Computed values

Crystal & Symmetry & System & Method & Remark & Mean atomic volume [A^3/atom] & experiment \\
\hline
MgCu2Ga & P4/mmm & - & AM05 & - & 13.9 & - \\
Ba3SrNb2O9 & P-3m1 & -2.4% biaxial strain in the (0001) plane & r²SCAN & - & 15.4 & unstrained Ba3SrNb2O9 (P63/mmc): volume 16.33 Å³/atom (diffraction) \\
Mn3NiAs & P-4m2 & - & GGA-PBEsol & doubtful & 16.1 & - \\
InBiTe2 & R-3m & - & PET-MAD-S 1.6 (machine-learned potential) & - & 34.1 & - \\
Li2PdO2 & Immm & - & GGA-PBEsol & - & 10.2 & volume 10.41 Å³/atom (diffraction) \\
KHClI & Pm & - & PET-OMat-S (machine-learned potential) & - & 39.0 & - \\
MgSnN2 & I-42d & -2% uniaxial strain along [100] & GGA-PBEsol & - & 13.9 & - \\
Y3Sb2S & P-3m1 & - & r²SCAN & - & 26.9 & - \\
TiSnO & P3m1 & - & vdW-DF3-opt2 & - & 18.6 & - \\
MgHgS2 & P3m1 & +2.25% uniaxial deformation along [1-100] & r2SCAN+D3(BJ) & - & 24.1 & - \\
Ta3HfV2C6 & P4mm & - & GGA-PBEsol & - & 10.5 & - \\
HfTe2Se & P2_1/m & - & rVV10 & - & 27.8 & - \\
Ti2As & I4/mmm & - & HISS & - & 15.5 & - \\
Cu2SnTe3 & Imm2 & - & PET-MAD-S 1.6 (machine-learned potential) & - & 28.7 & - \\
Sr2WO5 & C2/c & +2.4% biaxial strain in the (001) plane & GGA-PBEsol & - & 15.0 & - \\
YZnGa3 & I4mm & - & rVV10 & - & 19.4 & - \\